When AgSbTe2 (space group Amm2) is calculated with mBEEF, the cell volume per atom is 27.0 Å3/atom. Experiment gives AgSbTe2 (P4/mmm) a volume of 27.91 Å³/atom (293 K, diffraction).